Computed values

* Ta2Re intermetallic in #139: PBE density 17.86 g/cm³, energy above competing phases -63 meV/atom, cohesive energy 8.38 eV/atom, states at Fermi level 0.37 per eV per atom
* Zn2P2Se6 (zinc phosphorus triselenide) in #148: vdW-DF-cx density 4.95 g/cm³
* barium zirconium tin oxide (Ba2ZrSnO6) in #225: r²SCAN density 6.67 g/cm³, energy above competing phases -11 meV/atom, cohesive energy 6.06 eV/atom
* manganese chromium oxide (MnCr2O5) in #9: r²SCAN+U largest atomic moment 2.64 μB, magnetisation 0.00 T, lead of parallel spins over the best other order -18.4 meV per magnetic atom
* Mn2GeRuO6 in R3, transition: Curie: r²SCAN linear response Curie-Weiss temperature by linear response -267 K, magnon bandwidth by linear response 309 meV
* CoGeF8 in P-43m, pH: 7: a Pourbaix diagram (r²SCAN+U, with tabulated energies of ions and oxides) driving force to decompose in water at pH 7 and 1.23 V 0.90 eV per atom, share of its atoms other than O and H that dissolve or leave as gas at pH 7 and 1.23 V 90 %, volume of the solids with oxygen that it turns into at pH 7 and 1.23 V, over its own 0.2
* Eu2RuRhSi2 in P-4m2: PBE largest atomic moment 6.80 μB, magnetisation 1.35 T, size of the spin polarisation at Fermi level 49 %, lead of parallel spins over the best other order 33 meV per magnetic atom
* potassium nickel manganese chloride (K2NiMnCl6) in #83: r²SCAN+U fit to orders, Monte Carlo Néel temperature by the fit to orders 196 K
* cubic silver(I) oxide(111) in #224: PBE surface energy 0.4 J/m2
* MnV2S4 in Fdd2: r²SCAN+rVV10 largest atomic moment 3.82 μB, magnetisation 0.01 T, size of the spin polarisation at Fermi level 59 %, lead of parallel spins over the best other order -14.5 meV per magnetic atom
* V3BN in #63: r²SCAN magnetic moment 0.0 μB/atom
* PtBrCl in #4: HSE06+D3 calculated least direct gap 2.47 eV, density 7.36 g/cm³, energy above competing phases 3 meV/atom
* zinc manganese fluoride (ZnMnF4) in #109: r²SCAN+U volume 12 Å³/atom
* anti-NiAs-type MoH: r²SCAN shear modulus 153 GPa, Young's modulus 388 GPa
* CaNi4Sn2 intermetallic in #140: PBEsol+DMFT at 600 K with a fixed double counting magnetic ions' share of the states at the poorer edge of the gap by DMFT, taken as 0 if there is no gap or a wide band sets it 0.0 %
* LiH2PO4 (lithium dihydrogen phosphate) in #101: r²SCAN+D4 magnetic moment 0.0 μB/atom
* SrIF (strontium fluoroiodide) in #166: HSEsol volume 29 Å³/atom
* SCl4F2 in #82: r²SCAN+D4 formation energy -0.6 eV/atom
* TlMnO(OH)3 in C2: r²SCAN+U+rVV10 largest atomic moment 2.57 μB, magnetisation 0.00 T, lead of parallel spins over the best other order -1 meV per magnetic atom
* thallium bismuth hafnium oxide (TlBiHf2O6) in #146: HSE06 calculated least direct gap 3.26 eV
* sodium zinc arsenide (NaZnAs) in #129: PBE magnetic moment 0.0 μB/atom
* Ce2AsO2 in #164: r²SCAN largest atomic moment 0.54 μB, magnetisation 0.00 T, size of the spin polarisation at Fermi level 0.0 %, lead of parallel spins over the best other order -2 meV per magnetic atom
* Mn2Fe intermetallic in #164: r²SCAN largest atomic moment 3.56 μB, magnetisation 0.25 T, size of the spin polarisation at Fermi level 21 %, lead of parallel spins over the best other order -167 meV per magnetic atom
* Hf2OSe3 in #164: HSE06 calculated band gap 1.0 eV
* chromium vanadium sulfide (Cr2VS4) in #12: r²SCAN formation energy -1.1 eV/atom
* cerium tungsten carbide (CeWC2) in #62: r²SCAN shear modulus 124.4 GPa, Young's modulus 314 GPa
* CaRh2Al2 intermetallic in #164: PBE magnetic moment 0.0 μB/atom
* strontium nickel copper germanide (SrNiCuGe2) in #119: r²SCAN magnetic moment 0.0 μB/atom
* AlP (aluminum phosphide) in #36: HSE06 calculated band gap 2.6 eV [measured: AlP (zincblende, F-43m): band gap = 2.45 eV (298 K, indirect)]
* La2Se3 (lanthanum(III) selenide) in #164: DD-r²SCANH with spin-orbit coupling calculated band gap 2.9 eV [measured: La2Se3 (I-43d): band gap = 2.3 eV]
* BaCrO3 in R-3m: r²SCAN density 6.09 g/cm³, cohesive energy 5.46 eV/atom, states at Fermi level 0.42 per eV per atom
* magnesium cobalt iron oxide (MgCoFe4O8) in #12: r²SCAN+U volume 11 Å³/atom